Calculated properties

When a 2H-germanium carbide(101̄0) slab (d_slab = 14.0 Å, hydrogen termination) is calculated with LDA, the calculated smallest direct gap is 2.511 eV. When a ScAlN₂(112̄0) slab (No. 156) (5.0 Å thin film) is calculated with GGA-PBEsol, the calculated smallest direct gap is 1.813 eV. When brucite (MgH₂O₂) is calculated with PBE+rVV10L, the calculated smallest direct gap is 4.397 eV. When a 4H-silicon carbide(101̄0) slab (No. 186) (d_slab = 10.7 Å, hydrogen termination) is calculated with HSE06@PBE, the calculated smallest direct gap is 3.573 eV. In experiments on bulk SiC (cubic, F-43m), the smallest direct gap is 6.0 eV (300 K). We ran vdW-DF on the (110) surface of chalcopyrite AgGaS2 (I-42d) (6.1 Å film) and found that its calculated smallest direct gap is 2.074 eV. As measured, bulk AgGaS2 (chalcopyrite, I-42d) has a band gap of 2.64 eV (298 K, direct). We ran GGA-PBEsol on a (110) film of cadmium telluride (ca. 12 Å thick, outermost tellurium exchanged for sulfur) and found that its calculated smallest direct gap is 0.744 eV. We ran RPBE+D3 on 4H-tin(IV) selenide and found that its calculated smallest direct gap is 0.774 eV. Measurements on SnSe2 (phase not stated) find a smallest direct gap of 1.97 eV (single crystal, 77 K, allowed direct transitions, n-type, optical absorption). When the (0001) surface of corundum-type In2O3 (R-3c) (7.4 Å film) is calculated with r²SCAN+rVV10, the calculated smallest direct gap is 1.997 eV. When bulk In2O3 (Ia-3) is measured, the optical gap is 3.7 eV. We ran PW91 on a B1 yttrium mononitride(001) slab (17.2 Å thin film) and found that its calculated smallest direct gap is 0.210 eV. As measured, bulk YN (Fm-3m) has a smallest direct gap of 1.45 eV (powder, optical absorption edge). When a sheet of BiSb₃Se₃Te₃ (No. 6) (layer number N = 1) is calculated with HSE06@PBE, the calculated smallest direct gap is 1.313 eV. We ran PBE0@PBE on SrPbCl₄ (No. 166) and found that its calculated smallest direct gap is 5.990 eV. We ran r²SCAN+SOC on the (111) surface of antifluorite Li2Se (Fm-3m) (17.4 Å film) and found that its calculated smallest direct gap is 3.709 eV. We ran LDA on yttrium niobate (No. 13) and found that its calculated smallest direct gap is 3.637 eV. Experiment gives YNbO4 (C2/c) a band gap of 4.1 eV (powder, absorption edge and luminescence excitation). We ran HSE03 on a chalcopyrite copper gallium telluride(110) slab (6.4 Å thin film) and found that its calculated smallest direct gap is 1.204 eV. In the lab, bulk CuGaTe2 (chalcopyrite, I-42d) shows a band gap of 1.23 eV. We ran GGA-PBEsol on a mercuric sulfide(101̄0) slab (No. 186) (10.8 Å thin film) (remark: doubtful: the gap is so narrow that the bands may be crossed or inverted) and found that its calculated smallest direct gap is 0.016 eV. Measurements on bulk HgS (cinnabar (alpha), P3121) find a band gap of 2.1 eV (direct). When a GeSi₂N₄(010) slab (No. 11) (4.4 Å thin film) is calculated with PBE0@PBE, the calculated smallest direct gap is 2.788 eV. We ran HSE06@PBE on CdGeCl6 (R3) and found that its calculated smallest direct gap is 3.809 eV. When the (001) surface of rock-salt BaSe (Fm-3m) (16.7 Å film) is calculated with PBE0@PBE, the calculated smallest direct gap is 3.488 eV. As measured, bulk BaSe (NaCl type, Fm-3m) has a smallest direct gap of 3.66 eV (single crystal, 2 K, direct gap at X point). We ran GGA-PBE on a Zn₃SSe₂(101̄0) slab (No. 186) (10.3 Å thin film) and found that its calculated smallest direct gap is 1.723 eV. When tetragonal silicon disulfide is calculated with HSE06@PBE, the calculated smallest direct gap is 4.410 eV. When a (112̄0) slab of akimotoite (magnesium metasilicate) (No. 148) (4.7 Å thin film) is calculated with HSE06@PBE, the calculated smallest direct gap is 5.759 eV. When bulk MgSiO3 (enstatite, Pbca) is measured, the band gap is 8.8 eV (300 K, normal-incidence specular reflectance). We ran HSE06@PBE on a sheet of HgSbS₃ (No. 2) (2 layers thick) and found that its calculated smallest direct gap is 1.881 eV. We ran HSE03 on a sheet of InGaSe₂ (No. 8) (2 layers thick) and found that its calculated smallest direct gap is 1.845 eV. We ran HSE on the (001) surface of wolframite InTaO4 (P2/c) (10.3 Å film) and found that its calculated smallest direct gap is 4.377 eV. When a SiGe(100) slab (No. 53) (d_slab = 6.0 Å, hydrogen termination) is calculated with HSE06@PBE, the calculated smallest direct gap is 2.053 eV. When a Ga₅As₄Sb(100) slab (No. 44) (4.1 Å thin film) is calculated with PBE0@PBE, the calculated smallest direct gap is 2.741 eV. We ran HSE on a gallium sesquisulfide(100) slab (No. 44) (9.1 Å thin film) and found that its calculated smallest direct gap is 3.078 eV. As measured, bulk Ga2S3 (Cc) has a band gap of 3.2 eV. We ran RPBE on the (100) surface of NaZnSb (P4/nmm) (8.8 Å film) and found that its calculated smallest direct gap is 0.476 eV. We ran HSE06@PBE on a lanthanum yttrium oxide(010) slab (No. 12) (3.8 Å thin film) and found that its calculated smallest direct gap is 4.332 eV. When a PbSb2O6-type calcium metaantimonate(112̄0) slab (No. 162) (10.5 Å thin film) is calculated with HSE06@PBE, the calculated smallest direct gap is 3.571 eV. When a Ga₂AsP(010) slab (No. 8) (11.7 Å thin film) is calculated with HSE06@PBE, the calculated smallest direct gap is 2.254 eV. As measured, GaP0.5As0.5 (alloy, F-43m) has a smallest direct gap of 2.04 eV (polycrystal, 1e+17 carriers per cm³, 300 K, electroreflectance). We ran HSE06@PBE on potassium lutetium sulfide (No. 166) and found that its calculated smallest direct gap is 4.319 eV.